Crystal; Symmetry; System; lab value; Method; Remark; Result
hexagonal BaPtSb (11-20); P-6m2; 4.5 Å film; -; GGA-PBE; -; vacuum work function 3.4 eV
orthorhombic PtPd2Ni3Si3 (010); Amm2; 21.0 Å film; -; MACE-MPA-0 (machine-learned potential); -; surface formation energy 1.7 J/m^2
orthorhombic Zn6S3SeTe2; Pmm2; neutral hydrogen in an interstitial position (H(i)), 24-atom cell, from the pure elements; -; GGA-PBEsol; -; defect formation enthalpy ΔH_f 1.9 eV
α-Bi2Se3; -; 2D slab, 1 layer; Bi2Se3 (tetradymite-type, 2 quintuple layers, R-3m): optical gap = 0.8 eV (few layers, film, 2 layers, optical absorption); PBE0@PBE; -; theoretical E_g (direct) 2.347 eV
tetragonal ZrNi4As2 (001); P42/mnm; 3.7 Å film; -; WC; -; vacuum work function 4.5 eV
LiOH; -; neutral Li vacancy in a sheet, 24-atom cell; -; DFT-LDA; -; electron affinity 5.3 eV
Ga2NAs; P3m1; neutral Ga vacancy (4-fold site), 36-atom cell, from the pure elements; -; GGA-PBE; doubtful: it includes the strain energy of another functional's geometry; defect formation enthalpy ΔH_f 0.1 eV
orthorhombic NaAlAsI (110); Fmmm; 5.9 Å film; -; HSE06@PBE; -; electron affinity 3.5 eV
trigonal Ga8Se5S3; P3m1; -; -; rVV10; -; "theoretical largest spacing between adjacent energy levels near the Fermi level 0.968 eV; theoretical energy separation between the highest filled and lowest empty states 0.968 eV"
CSi5; P-6m2; -; -; GGA-PBEsol; -; mean density of states in a window of roughly ±0.4 eV centred on E_F 0.165 states/eV per atom
trigonal W2Se3Te; P3m1; -; -; PBE0@PBE; -; "theoretical largest spacing between adjacent energy levels near the Fermi level 1.948 eV; theoretical energy separation between the highest filled and lowest empty states 1.948 eV"
tetragonal SrAl4 (100); I4/mmm; 4.5 Å film; -; GGA-PBE; -; theoretical band gap 0.0 eV
trigonal MoSeTe; P-3m1; 2D slab, 2 layers; -; DFT-LDA; -; electron affinity 4.7 eV
trigonal CdGe2SiTe5; P3m1; lithium-for-cadmium substitution (Li(Cd)), 1 in 4; -; rev-vdW-DF2; -; "unit cell dimension a 4.130 Å; unit-cell parameter c 16.25 Å; average nearest-neighbor distance at the 6-coordinate dopant site 2.881 Å; relative change in volume per atom -1.460 %"
Heusler TiFe2Sn (110); -; 4.2 Å film; -; r²SCAN; doubtful; theoretical band gap 0.0 eV
L12 AuPd3 (111); -; 9.1 Å film; -; PET-OMat-S (machine-learned potential); -; surface formation energy 1.2 J/m^2